Calculated properties

Hf3GeO8 (I-42m) by DFT-r2SCAN -> a-axis lattice constant 4.984 angstrom, unit-cell edge length c 10.44 angstrom
molybdenum mononitride (P3m1), molybdenum-site iron (Fe_Mo), 1 in 18 by DFT-r2SCAN -> a-axis lattice constant 2.859 angstrom, unit-cell edge length c 2.833 angstrom, average distance from the impurity site to the 6 nearest atoms 2.206 angstrom, per-atom volume change ΔV/V_0 -0.493 %
CuFeSe2 (P-42m), Pt substituting for Cu (6-fold site), 1 in 8 by DFT-r2SCAN -> a-axis lattice constant 5.527 angstrom, unit-cell edge length c 5.442 angstrom, average distance from the impurity site to the 6 nearest atoms 2.576 angstrom, per-atom volume change ΔV/V_0 -0.231 %
Fr2LiAlF6 (P-3m1) by DFT-r2SCAN -> a-axis lattice constant 6.341 angstrom, unit-cell edge length c 4.992 angstrom
Ta4V5WC5 (P3m1), B substituting for C (site 1 of 5), 20% B by DFT-r2SCAN -> a-axis lattice constant 3.014 angstrom, unit-cell edge length c 23.52 angstrom, average distance from the impurity site to the 6 nearest atoms 2.133 angstrom, per-atom volume change ΔV/V_0 0.872 %
Pb2Sn4S3Se3 (P3m1) by DFT-PBEsol -> a-axis lattice constant 4.165 angstrom, unit-cell edge length c 20.44 angstrom
Al5N3O3 (Pmm2) by DFT-r2SCAN -> a-axis lattice constant 3.058 angstrom, lattice parameter b 9.285 angstrom, unit-cell edge length c 4.369 angstrom
Sr2CuF6 (Cmce), Au substituting for Cu, 1 in 4 by DFT-PBEsol (remark: doubtful) -> a-axis lattice constant 16.42 angstrom, lattice parameter b 5.739 angstrom, unit-cell edge length c 5.735 angstrom, average distance from the impurity site to the 4 nearest atoms 2.080 angstrom, per-atom volume change ΔV/V_0 1.846 %
TiMnS4 (P2/m) by r2SCAN+rVV10 -> a-axis lattice constant 5.806 angstrom, lattice parameter b 3.376 angstrom, unit-cell edge length c 6.181 angstrom
AgP2F12 (P-1) by r2SCAN+D3(BJ) -> a-axis lattice constant 4.995 angstrom, lattice parameter b 5.051 angstrom, unit-cell edge length c 8.160 angstrom, mass density 3.630 g/cc, ⟨d_NN⟩ 1.650 angstrom, average interlayer spacing 7.857 angstrom
ordered BaSe1.5S0.5 (P1), sulfur-site nitrogen (N_S), 16.7% N by DFT-HSE06 -> a-axis lattice constant 4.933 angstrom, lattice parameter b 5.383 angstrom, unit-cell edge length c 8.552 angstrom, d_avg (doped site to nearest atom) 1.826 angstrom, per-atom volume change ΔV/V_0 -0.639 %
WAlO4 (C2/m), aluminum-site indium (In_Al), 1 in 8 by DFT-r2SCAN -> a-axis lattice constant 9.213 angstrom, lattice parameter b 5.757 angstrom, unit-cell edge length c 4.605 angstrom, average distance from the impurity site to the 6 nearest atoms 2.114 angstrom, per-atom volume change ΔV/V_0 2.716 %
Cu2C3S3 (P-1), copper-site bismuth (Bi_Cu) (site 1 of 3), 12.5% Bi by DFT-r2SCAN -> a-axis lattice constant 3.950 angstrom, lattice parameter b 8.351 angstrom, unit-cell edge length c 8.451 angstrom, average distance from the impurity site to the 4 nearest atoms 2.715 angstrom, per-atom volume change ΔV/V_0 3.389 %
IrRh6Pd (P4/mmm), palladium-site cobalt (Co_Pd), 1 in 4 by DFT-r2SCAN -> a-axis lattice constant 3.807 angstrom, unit-cell edge length c 7.626 angstrom, average distance from the impurity site to the 12 nearest atoms 2.675 angstrom, per-atom volume change ΔV/V_0 -0.680 %
NbW (Cmmm) by DFT-r2SCAN -> a-axis lattice constant 3.218 angstrom, lattice parameter b 4.559 angstrom, unit-cell edge length c 4.571 angstrom, mass density 13.70 g/cc, ⟨d_NN⟩ 2.790 angstrom, shortest interatomic distance 2.790 angstrom
Sr2Bi2O5 (Pnma) by DFT-r2SCAN -> a-axis lattice constant 14.39 angstrom, lattice parameter b 6.185 angstrom, unit-cell edge length c 7.670 angstrom; vs observed: a = 14.293, b = 6.172, c = 7.651 Å (XRD, on the paper's own axes)
SrScCuTe3 (P2_1/m) by DFT-r2SCAN -> a-axis lattice constant 8.848 angstrom, lattice parameter b 4.251 angstrom, unit-cell edge length c 9.592 angstrom
ScPt9Sn2 (P4/mmm) by DFT-r2SCAN -> a-axis lattice constant 4.007 angstrom, unit-cell edge length c 12.04 angstrom
epsilon-indium monoselenide, indium-site rhenium (Re_In) (site 1 of 2), 6.25% Re by r2SCAN+D3(BJ) -> a-axis lattice constant 4.010 angstrom, unit-cell edge length c 16.76 angstrom, average distance from the impurity site to the 4 nearest atoms 2.459 angstrom, per-atom volume change ΔV/V_0 -1.323 %
Ni4ZnAl3 (P4/mmm), aluminum-site gallium (Ga_Al) (site 1 of 2), 1 in 12 by DFT-r2SCAN -> a-axis lattice constant 2.866 angstrom, unit-cell edge length c 11.39 angstrom, average distance from the impurity site to the 8 nearest atoms 2.481 angstrom, per-atom volume change ΔV/V_0 0.068 %
TiMoAl6 (P4/mmm), aluminum-site germanium (Ge_Al) (next to 8 Al and 4 Ti), 1 in 24 by DFT-r2SCAN -> a-axis lattice constant 3.788 angstrom, unit-cell edge length c 8.432 angstrom, average distance from the impurity site to the 12 nearest atoms 2.777 angstrom, per-atom volume change ΔV/V_0 -0.061 %
red lead (Pbam), oxygen-site bromine (Br_O) (3-fold site), 1 in 16 by DFT-r2SCAN -> a-axis lattice constant 7.640 angstrom, lattice parameter b 10.27 angstrom, unit-cell edge length c 3.508 angstrom, average distance from the impurity site to the 3 nearest atoms 3.000 angstrom, per-atom volume change ΔV/V_0 14.37 %
TaTcIrAl (F-43m), tantalum-site niobium (Nb_Ta), 12.5% Nb by DFT-r2SCAN -> a-axis lattice constant 6.198 angstrom, average distance from the impurity site to the 8 nearest atoms 2.687 angstrom, per-atom volume change ΔV/V_0 0.045 %
IrGa4Al (I4/mcm), iridium-site silver (Ag_Ir), 12.5% Ag by DFT-r2SCAN -> a-axis lattice constant 6.436 angstrom, unit-cell edge length c 9.685 angstrom, average distance from the impurity site to the 10 nearest atoms 2.704 angstrom, per-atom volume change ΔV/V_0 0.788 %